DFT results

We ran PET-OMat-S (machine-learned potential) on CrPt4 (P-1, no. 2) and found that its V/N is 15.0 A^3/atom.

When AuVO3 (R-3, no. 148) is calculated with HSE06, the V/N is 12.3 A^3/atom.

We ran PET-OMat-S (machine-learned potential) on Ba4CaTe5 (R-3m, no. 166) (-1.5% (0001) biaxial strain) and found that its V/N is 41.3 A^3/atom.

We ran PBEsol on Ni2GaS3 (Cm, no. 8) (chemically ordered, Imm2) and found that its V/N is 16.7 A^3/atom.

We ran r2SCAN+SOC on MgY2 (I4/mmm) (+2.25% biaxial strain in the (100) plane) and found that its V/N is 30.4 A^3/atom.

We ran r²SCAN on 10H-ZnS (P63mc) and found that its V/N is 19.6 A^3/atom. In experiments on it, the volume is 19.76 Å³/atom (10-layer polytype, diffraction).

We ran AM05 on K2AgCuTe2 (P-6m2) and found that its V/N is 29.7 A^3/atom.

We ran r²SCAN on NaIn4I5 (R-3m, no. 166) and found that its V/N is 40.8 A^3/atom.

When Ba2LiAg3Al4 (P-4m2, no. 115) is calculated with r²SCAN, the V/N is 23.7 A^3/atom.

When K2FeO2F4 (C2/m, no. 12) is calculated with PBEsol (remark: doubtful: two programs disagree under PBEsol), the V/N is 13.4 A^3/atom.

When Ti2Pb3 (Fdd2, no. 43) is calculated with r²SCAN, the V/N is 23.7 A^3/atom.

When Mn3Pt5 (P2/m, no. 10) (-1% (001) biaxial strain) is calculated with PET-OMat-S (machine-learned potential), the V/N is 14.9 A^3/atom.

We ran MACE-MPA-0 (machine-learned potential) on Sc4PtPd2Zn (R-3m, no. 166) and found that its V/N is 18.2 A^3/atom.

When Hf3Zr3Ge2Si (P-62m) is calculated with PBEsol, the V/N is 19.2 A^3/atom.

We ran r²SCAN on Pt3In2 (P63/mmc, no. 194) and found that its V/N is 18.9 A^3/atom.

When V3Mo2Cr4 (P-3m1, no. 164) (at 20 GPa) is calculated with MACE-MPA-0 (machine-learned potential), the V/N is 12.3 A^3/atom.

When Co2IrNi (P4/mmm, no. 123) is calculated with SOGGA11, the V/N is 12.3 A^3/atom.

When KLuTe2 (R-3m, no. 166) is calculated with BEEF-vdW, the V/N is 35.8 A^3/atom.

We ran MS2 on Sn3Pb2Si3 (P3m1) and found that its V/N is 30.4 A^3/atom.

We ran BEEF-vdW on SrAuIn2Ge (I4mm, no. 107) and found that its V/N is 26.4 A^3/atom.

When CaAuAs (P-6m2, no. 187) (ε_[1-100] = +1.2%, uniaxial) is calculated with PBEsol, the V/N is 22.3 A^3/atom.

We ran r²SCAN on Mg2Cd5Te7 (R3m, no. 160) (+1.5% (0001) biaxial strain) and found that its V/N is 35.4 A^3/atom.

We ran r²SCAN on Ti4NiRh (P4/mmm, no. 123) and found that its V/N is 14.9 A^3/atom.

When L1₁-ordered PtCu (+0.8% (10-10) biaxial strain) is calculated with PET-OMAD-S (machine-learned potential), the V/N is 13.5 A^3/atom.